Computed values

GaAl2P3 (I-4m2, No. 119) by GLLB-SC -> calculated E_gap 2.7 eV
InSnBi (F-43m) by HSE06 -> calculated E_gap 0.0 eV
Cu2CdSnSe3S (Cm) by HSE03 -> calculated E_gap 0.6 eV
Si5CGe4 (R3m, No. 160), -2% uniaxial strain along [0001] by r2SCAN+SOC -> calculated E_gap 0.0 eV
Ca3SiO (Imma, No. 74), +2% biaxial strain in the (001) plane by LDA -> calculated E_gap 0.0 eV; vs lab value: unstrained Ca3SiO (Imma): band gap = 0.87 eV (powder, diffuse reflectance)
PtZnAg2 (P4mm, No. 99) by MS0 -> calculated E_gap 0.0 eV
Sn2Ge3 (C2/m) by r2SCAN+rVV10 -> calculated E_gap 0.0 eV
Cu2GeSeTe2 (Cm, No. 8) by r2SCAN+D3(BJ)-ATM -> calculated E_gap 0.0 eV
Ag3AlGa2Se6 (P31m) by PBEsol (remark: doubtful: the gap is so narrow that the bands may be crossed or inverted) -> calculated E_gap 0.1 eV
Ga2Al2N3Sb (Cmm2, No. 35) by mBEEF -> calculated E_gap 0.0 eV
copper aluminum disulfide (CuAlS2) (P42/m, No. 84) by HSE06 -> calculated E_gap 4.1 eV; vs lab value: CuAlS2 (chalcopyrite, I-42d): band gap = 3.5 eV
tetragonal yttrium niobate by PBEsol -> calculated E_gap 3.9 eV; vs lab value: YNbO4 (C2/c): optical gap = 4.1 eV (absorbance spectrum)
Cu3TaS2Te2 (Cmm2, No. 35), at 4 GPa by HSE06 -> calculated E_gap 1.8 eV
B3N2As (I-4m2), at 7.5 GPa by GFN1-xTB (tight binding) -> calculated E_gap 3.2 eV
CdHgSe2 (P3m1), 3 + 3 superlattice by HSE06 -> calculated E_gap 0.5 eV
MgPtNiZn (I-4m2, No. 119) by HSE06 -> calculated E_gap 0.0 eV
HfPd (Cmcm, No. 63) by r2SCAN-L -> calculated E_gap 0.0 eV
molybdenum monoarsenide (MoAs) (P-6m2, No. 187), -3% uniaxial strain along [0001], other dimensions held by HSEsol+SOC -> calculated E_gap 0.0 eV
W2SiP (P4mm, No. 99) by HSEsol -> calculated E_gap 0.0 eV
Cd3AsClI2 (Pm, No. 6) by rSCAN -> calculated E_gap 1.1 eV
CsAlTe2 (C2, No. 5), on the lattice of CsGaTe2 by HSE06 -> calculated E_gap 3.0 eV
Ag2ZnSiS2Te2 (C2, No. 5) by evGW@r2SCAN -> calculated E_gap 1.9 eV
Ag2HgSnS4 (I-42m, No. 121) by PBEsol+D3(BJ) -> calculated E_gap 0.0 eV; vs lab value: Ag2HgSnS4 (wurtzite-stannite, Pmn21): band gap = 1.32 eV
Cu2HgGeS2Te2 (Fmm2, No. 42), -1.6% biaxial strain in the (010) plane by HSE06 (remark: doubtful) -> calculated E_gap 0.6 eV